C4H4ClN3 (P21/c): calculated and measured properties

Volume: calculated: r2SCAN+rVV10 10.27 Å³/atom | measured: 11.14 Å³/atom (125 K, diffraction)